Experiment gives unstrained YCo2Ge2 (ThCr2Si2-type tetragonal, I4/mmm) a = 3.97, c = 10.06 Å (300 K, powder x-ray diffraction).
Task: estimate the r2SCAN result for YCo2Ge2 [I4/mmm, no. 139] (-1.5% biaxial strain in the (001) plane).
Answer: unit-cell edge length a 3.864 Å, c-axis lattice parameter 10.22 Å, density 7.661 g/cm^3, mean distance to the closest neighbouring atom 2.446 Å, minimum first-shell distance around Ge 2.301 Å and maximum first-shell bond length around germanium 2.612 Å

Task: estimate the r2SCAN result for MgCdZnO3 [P3m1] (at 5 GPa).
Answer: unit-cell edge length a 3.268 Å, c-axis lattice parameter 8.282 Å, density 5.421 g/cm^3, mean distance to the closest neighbouring atom 1.974 Å, minimum first-shell distance around Cd 2.146 Å and maximum first-shell bond length around cadmium 2.174 Å

Experimentally, MoB (Cmcm) has a = 3.142, b = 8.496, c = 3.072 Å (on the paper's own axes). Experimentally, unstrained MoB (β, Cmcm) has a density of 8.4 g/cm³.
Q: What does r2SCAN give for beta-MoB [Cmcm] (+1.2% biaxial strain in the (100) plane)?
A: The unit-cell edge length a is 3.121 Å, the b-axis lattice constant is 8.598 Å, the c-axis lattice parameter is 3.120 Å, the density is 8.471 g/cm^3, the mean distance to the closest neighbouring atom is 2.094 Å and the minimum first-shell distance around Mo is 2.324 Å.

Q: What does r2SCAN give for Si4C3Ge [P-43m, no. 215]?
A: The unit-cell edge length a is 4.660 Å, the density is 3.627 g/cm^3, the mean distance to the closest neighbouring atom is 1.994 Å, the minimum first-shell distance around C is 1.966 Å and the maximum first-shell bond length around carbon is 1.966 Å.

When ZnTe (F-43m) at ambient pressure is measured, a = 6.1 Å (300 K). When ZnTe (cubic, F-43m) at ambient pressure is measured, the density is 5.72 g/cm³ (298 K).
Q: What does r2SCAN give for zinc-blende ZnTe (at 4 GPa)?
A: The unit-cell edge length a is 5.975 Å, the density is 6.008 g/cm^3, the mean distance to the closest neighbouring atom is 2.587 Å, the minimum first-shell distance around Zn is 2.587 Å, the maximum first-shell bond length around zinc is 2.587 Å and the ΔV/V_0 is -6.645 %.

Task: estimate the PBEsol result for Hg3SSe2 [Cmc2_1, no. 36].
Answer: unit-cell edge length a 12.83 Å, b-axis lattice constant 7.402 Å, c-axis lattice parameter 6.984 Å, density 7.929 g/cm^3 and mean distance to the closest neighbouring atom 2.581 Å

Q: What does r2SCAN give for Li2AgBiBr6 [R3, no. 146] (+1% biaxial strain in the (0001) plane)?
A: The unit-cell edge length a is 7.106 Å, the c-axis lattice parameter is 19.12 Å, the density is 4.829 g/cm^3, the mean distance to the closest neighbouring atom is 2.743 Å, the minimum first-shell distance around Li is 2.673 Å and the maximum first-shell bond length around lithium is 2.958 Å.

Task: estimate the r2SCAN result for Sc2SeS [R-3m, no. 166].
Answer: unit-cell edge length a 3.763 Å, c-axis lattice parameter 18.61 Å, density 4.387 g/cm^3 and mean distance to the closest neighbouring atom 2.619 Å

Experiment gives Nb2O5 (phase not stated) a density of 4.47 g/cm³.
Q: What does PBEsol give for niobium pentoxide (Nb2O5) [C2/m, no. 12] (remark: doubtful: a label or description may not fit the structure that was computed)?
A: The unit-cell edge length a is 8.409 Å, the b-axis lattice constant is 6.729 Å, the c-axis lattice parameter is 5.626 Å, the density is 3.596 g/cm^3, the mean distance to the closest neighbouring atom is 1.857 Å and the lattice angle β of the conventional cell is 129.5 degrees.

Measurements on unstrained MgCN2 (R-3m) find a = 3.273, c = 14.128 Å (powder X-ray diffraction).
Task: estimate the r2SCAN result for MgCN2 [R-3m] (-1% biaxial strain in the (0001) plane).
Answer: unit-cell edge length a 3.231 Å, c-axis lattice parameter 14.17 Å, density 2.502 g/cm^3, mean distance to the closest neighbouring atom 1.463 Å, minimum first-shell distance around C 1.222 Å and maximum first-shell bond length around carbon 1.222 Å

Task: estimate the r2SCAN result for Ni3PdAg [C2/c, no. 15].
Answer: unit-cell edge length a 4.513 Å, b-axis lattice constant 13.38 Å, c-axis lattice parameter 4.526 Å, density 10.02 g/cm^3, mean distance to the closest neighbouring atom 2.542 Å and lattice angle β of the conventional cell 108.8 degrees

In the lab, Cs2AgBiBr6 (Fm-3m) shows a = 11.271 Å (double perovskite).
Q: What does HSE06 give for elpasolite cesium silver bismuth bromide?
A: The unit-cell edge length a is 11.42 Å, the density is 4.742 g/cm^3 and the mean distance to the closest neighbouring atom is 3.089 Å.

Task: estimate the r2SCAN+rVV10 result for NbReMo2Se8 [Pmm2, no. 25].
Answer: unit-cell edge length a 3.370 Å, b-axis lattice constant 12.70 Å, c-axis lattice parameter 5.789 Å, density 7.393 g/cm^3, mean distance to the closest neighbouring atom 2.527 Å and minimum first-shell distance around Nb 2.568 Å

Measurements on K2PtS2 (Immm) find a = 3.59, b = 7.08, c = 9.37 Å (diffraction, on the paper's own axes).
Task: estimate the r2SCAN result for K2PtS2 [Immm, no. 71].
Answer: unit-cell edge length a 3.617 Å, b-axis lattice constant 7.106 Å, c-axis lattice parameter 9.402 Å, density 4.637 g/cm^3, mean distance to the closest neighbouring atom 2.728 Å and average distance from S to its 2 nearest neighbors 2.373 Å

Task: estimate the r2SCAN result for HfCuSn [P4/nmm, no. 129].
Answer: unit-cell edge length a 3.989 Å, c-axis lattice parameter 7.013 Å, density 10.74 g/cm^3 and mean distance to the closest neighbouring atom 2.700 Å

Task: estimate the r2SCAN result for Sn2GeSi [P3m1] (+0.75% biaxial strain in the (11-20) plane).
Answer: unit-cell edge length a 4.263 Å, c-axis lattice parameter 7.213 Å, density 4.979 g/cm^3, mean distance to the closest neighbouring atom 2.595 Å, minimum first-shell distance around Sn 2.613 Å and maximum first-shell bond length around tin 2.743 Å